Calculated properties

Compound; Space group; Case; Theory; Remark; Result; experiment
TaBiCa₂O₆; C2/m; -; SCAN; -; hole mass (harmonic mean over directions) 0.560 m_e; -
Au₅W; Cmmm; -; EAM (force field); doubtful: it relaxed to a cell whose proportions differ from the given one's by over 8%; volume 17.3 Å³ per atom; -
HgPb₃Se₂Te₂; R3̄m; -; SevenNet-0 (machine-learned potential); -; "elastic constant C11 -340.2 GPa; elastic constant C12 421.5 GPa; elastic constant C13 33.18 GPa; elastic constant C33 58.93 GPa; elastic constant C44 -398.4 GPa"; -
SnTiZrS₆; R3̄; R-3 order with 100% unlike pairs; PET-OMAD-S+D3(BJ) (machine-learned potential); doubtful: it relaxed to a cell whose proportions differ from the given one's by over 8%; formation energy -1.18 eV per atom; -
MoNbBa₂O₆; Fm3̄m; at 10 GPa; GGA-PBEsol; "not the ground state; doubtful: the k-mesh, or the interpolation on it, may be too coarse"; density of states within about 0.2 eV of the Fermi level 0.340 states/eV per atom; -
V₇Ge; I4/mmm; -; PET-OMat-S (machine-learned potential); -; "shear modulus (Hill average) 37.47 GPa; Young's modulus (Hill average) 104.8 GPa; elastic constant C11 228.0 GPa; elastic constant C12 144.0 GPa; elastic constant C13 144.7 GPa; elastic constant C33 223.7 GPa"; -
Gd₃CdO; R3̄m; -1% uniaxial strain along [0001]; HISS; -; magnetic moment 0.00 μB per atom; -
Rh₄Cr₃; I4/mmm; -1.5% biaxial strain in the (001) plane; r²SCAN; -; calculated band gap 0.00 eV; -
Ta₅Zr₃N₆; C2/m; -; BEEF-vdW; -; volume 12.7 Å³ per atom; -
NbNiO₃; R3̄c; -; r²SCAN; -; "density 5.973 g/cm³; mean distance to the nearest neighbour 1.946 Å; lattice constant a 5.167 Å; lattice constant c 14.40 Å; mean distance from the Ni site to its 3 nearest neighbours 1.927 Å"; -
MnLaGe; P4/nmm; +1% uniaxial strain along [001]; r²SCAN; doubtful: it relaxed to a cell whose proportions differ from the given one's by over 8%; magnetic moment 1.29 μB per atom; -
Bi₂CuF₈; C2/m; -; GGA-PBEsol; -; magnetic moment 0.09 μB per atom; -
RuNiAl2; P4/mmm; -; GGA-PBEsol; -; bulk modulus 192 GPa; -
MgO₁₀; P4/mmm; -; r2SCAN-L; -; "reflectance at 589 nm 94.66 %; refractive index at 589 nm 0.060; extinction coefficient at 589 nm 1.846; refractive index at 193 nm 1.065; extinction coefficient at 193 nm 0.560"; -
InNi₃; P6₃/mmc; at 8 GPa; r²SCAN; -; volume 12.1 Å³ per atom; -
Fe3Au2; P4/mmm; on the lattice of Fe3Ni2; r²SCAN; -; magnetic moment 1.67 μB per atom; -
Sn₂TaS₂Se₄; C2/m; +2.25% shear strain between [010] and [100]; HSE06+D3(BJ); -; density of states within about 0.2 eV of the Fermi level 0.106 states/eV per atom; -
SiHBr₃; P6₃; at 8 GPa; LDA; without LO-TO splitting; highest zone-center phonon 2290 cm⁻¹; -
ZnCo₂Hf₂; P4/mbm; -; r²SCAN; -; volume 15.3 Å³ per atom; -
Al₃CoPt₂; P4/mmm; -; GGA-PBEsol; -; "density of states within about 0.2 eV of the Fermi level 0.538 states/eV per atom; shear modulus (Hill average) 66.74 GPa; Young's modulus (Hill average) 180.3 GPa; elastic constant C11 276.2 GPa; elastic constant C12 149.1 GPa; elastic constant C13 180.8 GPa"; -
Sc₃GeN; Pm3̄m; -; GGA-PBEsol; -; lowest optical phonon at the zone centre (negative if imaginary) 139.2 cm⁻¹; -
TaGeW₂Si₂; Amm2; at 5 GPa; r²SCAN; -; "lattice constant a 3.330 Å; lattice constant b 4.258 Å; lattice constant c 12.42 Å; density 12.78 g/cm³; mean distance to the nearest neighbour 2.560 Å; shortest distance from Ge to its first shell of neighbours 2.623 Å"; -
c-Zr3N4; I-43d; -; GGA-PBEsol; -; calculated smallest direct gap 0.765 eV; "band gap 1.6 eV (cubic Th3P4 type, direct; spectroscopy combined with theory, soft X-ray spectroscopy)"
NiPt₂Co₂; Imm2; -2.25% biaxial strain in the (001) plane, other dimensions held; r²SCAN; -; "density of states within about 0.2 eV of the Fermi level 0.873 states/eV per atom; spin polarisation near the Fermi level -66.76 %; largest spin moment on one atom 1.980 μB"; -
infinite-layer CuSrO₂; P4/mmm; -; OFR2; -; calculated band gap 0.00 eV; CuSrO2 (phase not stated): optical gap 1.8 eV (charge-transfer gap)
InNb₃; P4/mmm; -; r2SCAN+SOC; -; density of states within about 0.2 eV of the Fermi level 0.599 states/eV per atom; -
Co7Ag; Fm-3m; -; PBEsol+DMFT; -; "largest lasting moment of a d shell in the paramagnet 1.079 μB; largest instantaneous moment of a d shell 1.706 μB; mass enhancement of the quasiparticles 3.176"; -
HgTe; P6₃/mmc; -; HSE06; doubtful; mean Fermi velocity 3.088 10⁵ m/s; -
CrRbTe₂O₈; P3̄; -; PET-OMat-S (machine-learned potential); -; bulk modulus 19 GPa; -
Bi₂Se₂Te; R3m; +3% biaxial strain in the (0001) plane, other dimensions held; GW (G₀W₀@PBE); -; calculated band gap 0.69 eV; unstrained Bi2Se2Te (alloy, R-3m): band gap 0.25 eV (ARPES at 10-80 K)
C₁₄H₁₂O₈S₄; P1̄; -1% uniaxial strain along [001]; rVV10; -; calculated smallest direct gap 0.762 eV; -
AlIn₄Sb₄As; R3m; -; MACE-MPA-0 (machine-learned potential); -; lowest optical phonon at the zone centre (negative if imaginary) 26.39 cm⁻¹; -